First-principles data

TeMoO6 (P21/m, monoclinic), in the WMoO6 lattice | rVV10 (remark: doubtful) | DOS near EF (about ±0.4 eV) 0.183 states/eV per atom
ScSbS3, nanosheet | WC | electron band mass 0.28 m0
MgTiO3 (magnesium titanate) (P4mm, tetragonal) | GW (G0W0 from PBE) | calculated energy gap 4.58 eV [experiment: MgTiO3 (geikielite, R-3): band gap 3.7 eV]
ZrS2 (Pca21), at 7.5 GPa | HSE06@PBE | calculated energy gap 1.79 eV [experiment: ZrS2 (1T, P-3m1) at ambient pressure: band gap 1.7 eV]
Cu2AuAg (Pmm2), +0.5% biaxial strain in the (001) plane | GGA-PBEsol | lattice parameter along the a axis 2.764 Å | b-axis length 4.353 Å | unit-cell parameter c 4.795 Å | crystallographic density Dx 12.43 g/cm^3 | mean nearest-neighbour distance 2.696 Å | shortest Ag–neighbor distance in the first coordination shell 2.705 Å
ordered In0.5Ga0.5S (P-6m2, hexagonal), biaxial ε∥ = +2.25%, (0001) plane | DFT-LDA | calculated energy gap 0.52 eV
Ba3SrSn2O8 (Amm2, orthorhombic) | r²SCAN | calculated energy gap 3.44 eV
RbYSn2O6 (I-42m, tetragonal) | GGA-PBEsol | mean atomic volume 13.0 A^3/atom
Ba2SnTiO6 (P4/mmm, tetragonal) | vdW-DF-cx | calculated direct band gap 2.101 eV
TiTaVSi6 (P2, monoclinic), biaxial ε∥ = -1%, (001) plane | SCAN | mean atomic volume 13.4 A^3/atom
GeS2 (germanium disulfide), nanosheet, +0.8% equibiaxial in-plane strain | HSE | calculated direct band gap 2.725 eV
ScMnO3 (P63/mmc) | r²SCAN | magnetic moment 0.80 μB/atom